Nb$_{3}$Au$_{2}$ in No. 139, +3% [001] uniaxial strain
functional: PBEsol
volume: 17.5 Å³ per atom
measured: unstrained Nb3Au2 (I4/mmm): volume 17.34 Å³/atom (diffraction)